First-principles data

CdZn4S4Te (R3m) by DFT (PBE) → length of lattice vector a 4.019 Å, lattice parameter c 49.56 Å, ρ 4.525 g/cm³, mean nearest-neighbour distance 2.407 Å
BaAl2B2O7 (R32) by DFT (PBEsol) → length of lattice vector a 5.017 Å, lattice parameter c 24.50 Å, ρ 3.030 g/cm³, mean nearest-neighbour distance 1.565 Å, minimum distance from O to its nearest neighbors 1.376 Å, longest O–X distance (X = first-shell neighbor) 1.685 Å [expt.: a = 5.001, c = 24.378 Å]
AgIn (P-3m1), biaxial ε∥ = +1%, (0001) plane by DFT (r2SCAN) → length of lattice vector a 3.236 Å, lattice parameter c 9.424 Å, ρ 8.654 g/cm³, mean nearest-neighbour distance 2.902 Å, minimum distance from Ag to its nearest neighbors 2.840 Å, longest Ag–X distance (X = first-shell neighbor) 3.236 Å
GaAl2N2P (P21), +2% [100] uniaxial strain by DFT (PBE) → length of lattice vector a 5.973 Å, cell parameter along the b axis 5.452 Å, lattice parameter c 5.863 Å, ρ 3.673 g/cm³, mean nearest-neighbour distance 2.013 Å, minimum distance from P to its nearest neighbors 2.351 Å
RbAlO2 (Pna21), biaxial ε∥ = -3%, (001) plane by DFT (PBE) → length of lattice vector a 5.518 Å, cell parameter along the b axis 7.721 Å, lattice parameter c 5.838 Å, ρ 3.858 g/cm³, mean nearest-neighbour distance 2.011 Å, minimum distance from Rb to its nearest neighbors 2.764 Å
Hf2ZrS6 (C2/m), biaxial ε∥ = -1.5%, (001) plane by PBE+D3(BJ) → length of lattice vector a 18.47 Å, cell parameter along the b axis 3.557 Å, lattice parameter c 5.772 Å, ρ 5.608 g/cm³, mean nearest-neighbour distance 2.527 Å, minimum distance from S to its nearest neighbors 2.524 Å
1T-SnSe2 (P-3m1), at 4 GPa by PBE+D3(BJ) → length of lattice vector a 3.781 Å, lattice parameter c 5.641 Å, ρ 6.576 g/cm³, mean nearest-neighbour distance 2.699 Å, minimum distance from Se to its nearest neighbors 2.699 Å, longest Se–X distance (X = first-shell neighbor) 2.699 Å [expt.: SnSe2 (P-3m1) at ambient pressure: a = 3.81, c = 6.14 Å (single crystal); SnSe2 (trigonal, P-3m1) at ambient pressure: density 6.01 g/cm³]
GaAlSb2 (P3m1), +1% biaxial strain in the (11-20) plane by DFT (PBEsol) → length of lattice vector a 4.355 Å, lattice parameter c 7.203 Å, ρ 4.814 g/cm³, mean nearest-neighbour distance 2.663 Å, minimum distance from Ga to its nearest neighbors 2.660 Å, longest Ga–X distance (X = first-shell neighbor) 2.675 Å
S (P3121) by DFT (PBE) (remark: doubtful) → length of lattice vector a 5.031 Å
Ni3Pd (Cmmm), at p = 8 GPa by DFT (PBE) → length of lattice vector a 2.633 Å, cell parameter along the b axis 4.291 Å, lattice parameter c 8.392 Å, ρ 9.894 g/cm³, mean nearest-neighbour distance 2.415 Å, minimum distance from Ni to its nearest neighbors 2.381 Å
Ti2TaWAl8 (Imm2), +0.75% [100] uniaxial strain by DFT (PBEsol) → length of lattice vector a 3.913 Å, cell parameter along the b axis 7.859 Å, lattice parameter c 12.08 Å, ρ 6.044 g/cm³, mean nearest-neighbour distance 2.680 Å, minimum distance from Ta to its nearest neighbors 2.708 Å
SnGe (P63mc), at 0.5 GPa by DFT (PBEsol) → length of lattice vector a 4.293 Å, lattice parameter c 7.063 Å, ρ 5.638 g/cm³, mean nearest-neighbour distance 2.632 Å, minimum distance from Sn to its nearest neighbors 2.632 Å, longest Sn–X distance (X = first-shell neighbor) 2.645 Å
TmNiIn3Al (I4mm) by DFT (PBE) → length of lattice vector a 4.458 Å, lattice parameter c 25.57 Å
SnTiS2Se2 (P3m1), -1% biaxial strain in the (0001) plane by rVV10 → length of lattice vector a 3.650 Å, lattice parameter c 12.00 Å, ρ 4.662 g/cm³, mean nearest-neighbour distance 2.578 Å, minimum distance from Ti to its nearest neighbors 2.463 Å, longest Ti–X distance (X = first-shell neighbor) 2.632 Å
Ba3ZrTi2O9 (P4mm), biaxial ε∥ = +1.5%, (001) plane by DFT (PBEsol) → length of lattice vector a 4.114 Å, lattice parameter c 11.99 Å, ρ 6.082 g/cm³, mean nearest-neighbour distance 2.167 Å, minimum distance from O to its nearest neighbors 1.922 Å, longest O–X distance (X = first-shell neighbor) 2.120 Å
WC-type NbN by DFT (PBE) → length of lattice vector a 2.962 Å, lattice parameter c 2.884 Å, ρ 8.100 g/cm³, mean nearest-neighbour distance 2.237 Å, smallest separation between any niobium atom and another atom 2.237 Å [expt.: a = 2.94, c = 2.79 Å (diffraction); NbN (hexagonal): density 8.43 g/cm³]
Fe3Ni2 (P4/mmm), -1.2% biaxial strain in the (001) plane by DFT (PBE) → length of lattice vector a 2.466 Å, lattice parameter c 18.50 Å, ρ 8.408 g/cm³, mean nearest-neighbour distance 2.466 Å, minimum distance from Ni to its nearest neighbors 2.466 Å, longest Ni–X distance (X = first-shell neighbor) 2.524 Å
TiReTe4 (P-6m2), at 3 GPa by rVV10 → length of lattice vector a 3.685 Å, lattice parameter c 13.18 Å, ρ 7.979 g/cm³, mean nearest-neighbour distance 2.754 Å, mean bond length between the Ti site and its 6 nearest neighbours 2.779 Å
TiMo2Co2Si3 (Cmcm), at 6 GPa by DFT (PBE) → length of lattice vector a 3.483 Å, cell parameter along the b axis 9.858 Å, lattice parameter c 12.06 Å, ρ 7.089 g/cm³, mean nearest-neighbour distance 2.328 Å, minimum distance from Mo to its nearest neighbors 2.535 Å
Mn2Ti2O7 (C2/m) by PBE+U → length of lattice vector a 6.550 Å, cell parameter along the b axis 8.518 Å, lattice parameter c 5.276 Å, lattice angle β of the conventional cell 105.1 deg
CuGaW2O8 (P2), -0.75% biaxial strain in the (100) plane by DFT (PBEsol) → length of lattice vector a 4.638 Å, cell parameter along the b axis 5.594 Å, lattice parameter c 4.901 Å, ρ 8.215 g/cm³, mean nearest-neighbour distance 1.888 Å, minimum distance from Cu to its nearest neighbors 2.035 Å
HfZrTiGeO8 (I-4), -1.5% [001] uniaxial strain by DFT (PBEsol) → length of lattice vector a 4.924 Å, lattice parameter c 10.27 Å, ρ 6.912 g/cm³, mean nearest-neighbour distance 1.875 Å, minimum distance from Ti to its nearest neighbors 1.857 Å, longest Ti–X distance (X = first-shell neighbor) 1.857 Å
TaNbO5 (Pmn21), biaxial ε∥ = +3%, (001) plane by DFT (LDA) → length of lattice vector a 3.926 Å, cell parameter along the b axis 3.984 Å, lattice parameter c 12.59 Å, ρ 5.970 g/cm³, mean nearest-neighbour distance 1.878 Å, minimum distance from Nb to its nearest neighbors 1.784 Å
Nb5V2C3N4 (Imm2), biaxial ε∥ = -2.4%, (001) plane by DFT (PBEsol) → length of lattice vector a 2.996 Å, cell parameter along the b axis 4.224 Å, lattice parameter c 21.95 Å, ρ 7.871 g/cm³, mean nearest-neighbour distance 2.100 Å, minimum distance from C to its nearest neighbors 2.094 Å